Calculated properties

Task: estimate the AM05 result for PbO2 (space group C2/m, no. 12).
Answer: atomic volume 15 Å3/atom
Measurements on PbO2 (P42/mnm) find a volume of 13.88 Å³/atom (diffraction).

Task: estimate the r2SCAN meta-GGA result for ZnPtAs (space group F-43m, no. 216).
Answer: E_form -0.4 eV/atom

Task: estimate the OFR2 result for Cs2KAgF6 (space group Fm-3m, no. 225) (remark: doubtful: a missing or small moment may come from starting with too little spin, or none).
Answer: mean density of states in a window of roughly ±0.2 eV centred on E_F 1.029 states/eV per atom

Q: What does DFT-LDA give for In5NAs4 (space group R3m, no. 160)?
A: The mean density of states in a window of roughly ±0.2 eV centred on E_F is 0.095 states/eV per atom.

Q: What does HSE06 hybrid DFT give for Cu3Si2 (space group R-3m)?
A: The mean density of states in a window of roughly ±0.2 eV centred on E_F is 0.236 states/eV per atom.

Task: estimate the DFT (PBEsol) result for Ba3Bi4O9 (space group R32, no. 155).
Answer: density ρ 7.577 g cm⁻³, mean nearest-neighbour (NN) spacing 2.270 Å, unit-cell parameter a 6.293 Å, lattice parameter c 26.68 Å and mean bond length between the Bi site and its 6 nearest neighbours 2.530 Å

Q: What does PET-OMat-S (machine-learned potential) give for Ca2Fe2Ge2C (space group C2/m, no. 12)?
A: The B_0 is 73 GPa.

Task: estimate the MACE-MPA-0 (machine-learned potential) result for MnGa2Al6 (space group P-62m).
Answer: lowest zone-centre optic mode frequency (negative when imaginary) 91.37 cm^-1

Q: What does r2SCAN meta-GGA give for V4SiS8 (space group F-43m, no. 216) (remark: doubtful)?
A: The E_form is -1.1 eV/atom.

Q: What does HSE06 hybrid DFT give for RbCsSc2Te4 (space group P-6m2, no. 187)?
A: The theoretical VBM–CBM gap is 1.7 eV.

Q: What does HSE06 hybrid DFT give for SiWO5 (space group C2/c, no. 15)?
A: The unit-cell parameter a is 7.332 Å, the length of lattice vector b is 7.630 Å, the lattice parameter c is 7.318 Å, the density ρ is 5.401 g cm⁻³, the mean nearest-neighbour (NN) spacing is 1.696 Å and the ∠(a, c) of the conventional cell is 118.7 °.

Task: estimate the DFT (PBEsol) result for Ag2Cd2I3Cl3 (space group Cm, no. 8).
Answer: shear modulus (VRH average) 5.78 GPa, Young's modulus E in the Hill approximation 15.94 GPa, largest normal-mode wavenumber at the simulation cell's Brillouin-zone center 193.7 cm^-1, enthalpy of mixing ΔH_mix from the C2/m end members AgCdCl3 and AgCdI3 27.08 meV atom⁻¹, Poisson's ratio from the Hill-averaged bulk and shear moduli 0.380 and longitudinal wave speed c_L in a polycrystal 2.377 km s⁻¹

Q: What does DFT (PBEsol) give for SrGe2Te3 (space group P-3m1, no. 164)?
A: The atomic volume is 29 Å3/atom.

Task: estimate the DFT (PBEsol) result for BaPt (space group R-3m, no. 166).
Answer: shear modulus (VRH average) 7.05 GPa, Young's modulus E in the Hill approximation 19.26 GPa, elastic modulus C11 65.03 GPa, elastic modulus C12 40.42 GPa, elastic modulus C13 6.43 GPa and elastic modulus C33 23.58 GPa

Task: estimate the DFT (PBEsol) result for BNbO4 (space group F-43m, no. 216) (+1% equibiaxial strain in (001)).
Answer: lowest zone-centre optic mode frequency (negative when imaginary) 54.87 cm^-1, ⟨ε_∞⟩ 2.836, zero-frequency electronic refractive index (directional average) 1.684 and double refraction (n_e − n_o) -0.018

Q: What does M06-2X give for Hg6S3Se2Te (space group P31m, no. 157) (at the lattice parameters of Cd6S3Se2Te)?
A: The theoretical smallest valence-to-conduction band gap at the same k-point is 2.419 eV.